Computed values

When orthorhombic RhSn₂ (space group Cmce) ((010) in-plane biaxial strain of -1%) is calculated with TM, the density of electronic states g(E) within roughly 0.4 eV on either side of the Fermi level is 0.378 states/eV per atom. When Pd3Mg (space group I4/mmm) is calculated with EAM (force field), the volume per atom is 16.0 Å³/atom. We ran HSE03 on rhombohedral H₆VO₃F₃ (space group R3m) and found that its net magnetic moment μ is 0.15 μB per atom. We ran PET-OMAD-S (machine-learned potential) on monoclinic V₂MoO₈ (space group C2/m) and found that its volume per atom is 12.4 Å³/atom. Experiment gives V2MoO8 (Cmm2) a volume of 13.18 Å³/atom (diffraction).